Computed values

## CaAl₂Si₂ [P3̄m1, No. 164]
r²SCAN results
cell volume per atom: 21.1 Å³/atom
experiment: volume 21.11 Å³/atom (diffraction)

## ZrBi₂ [Pnma, No. 62]
r2SCAN+rVV10 results
cell volume per atom: 26.6 Å³/atom

## Ca₆Sb(BO₃)₂As [P3̄m1, No. 164]
r²SCAN results
cell volume per atom: 17.5 Å³/atom

## D019 Fe₃Ga [P6₃/mmc, No. 194]
r²SCAN results
cell volume per atom: 12.2 Å³/atom
experiment: Fe3Ga (Pm-3m): volume 12.45 Å³/atom (diffraction)

## MgZn₄S₅ [I4̄m2, No. 119]
r²SCAN results
cell volume per atom: 20.2 Å³/atom

## Co₃Si₅ [R3̄m, No. 166]
r²SCAN results
cell volume per atom: 11.9 Å³/atom

## CsNaHf₂Ta₃₂Bi₄ [P4mm, No. 99]
r2SCAN+rVV10 results
cell volume per atom: 20.2 Å³/atom

## MoTe₅O₁₈ [P2₁, No. 4]
r2SCAN+rVV10 results
cell volume per atom: 11.9 Å³/atom

## Ba₂SnS₄ [P2₁/c, No. 14]
r²SCAN results
cell volume per atom: 29.4 Å³/atom
experiment: Ba2SnS4 (Pna21): volume 29.54 Å³/atom (diffraction)

## VNi3 [Cmcm]
r²SCAN results
cell volume per atom: 10.9 Å³/atom
experiment: VNi3 (I4/mmm): volume 11.31 Å³/atom (diffraction)

## Zr₂NbC₃ [P6₃/mmc, No. 194]
r²SCAN results
cell volume per atom: 12.4 Å³/atom

## PtSc₆Cl₁₀ [P1̄, No. 2], spin polarisation off
r2SCAN+rVV10 results
cell volume per atom: 23.4 Å³/atom

## TiVO₄ [P2₁/m, No. 11]
r2SCAN+rVV10 results
cell volume per atom: 11.1 Å³/atom

## MgMn₃Au₂Te₁₂ [Pm, No. 6]
r²SCAN results
cell volume per atom: 29.2 Å³/atom

## NaSr2YRu4Si4 [P4/mmm]
r²SCAN results
cell volume per atom: 22.0 Å³/atom

## Pr₂Ni₁₇ [P6₃/mmc, No. 194]
r²SCAN results
cell volume per atom: 12.7 Å³/atom

## Ca₂BiBr [C2/c, No. 15]
r²SCAN results
cell volume per atom: 32.8 Å³/atom

## Nb₉Rh₂₆Pd₉ [Cm, No. 8]
r²SCAN results
cell volume per atom: 14.6 Å³/atom

## CuNb₂O₆ [Immm, No. 71]
r²SCAN results
cell volume per atom: 11.8 Å³/atom
experiment: CuNb2O6 (Pbcn): volume 11.26 Å³/atom (diffraction)

## Cd2SiO4 [Pnma]
r²SCAN results
cell volume per atom: 13.1 Å³/atom

## Na2MgSiSe4 [C2]
r²SCAN results
cell volume per atom: 25.8 Å³/atom

## Mn₄O₇ [R3̄, No. 148]
r2SCAN+U results
cell volume per atom: 11.2 Å³/atom

## CsNaLa₂Th₅Sb₈ [P3̄m1, No. 164]
r2SCAN+rVV10 results
cell volume per atom: 35.3 Å³/atom

## Y₆ZrTe₇ [R3̄, No. 148]
r2SCAN+rVV10 results
cell volume per atom: 28.4 Å³/atom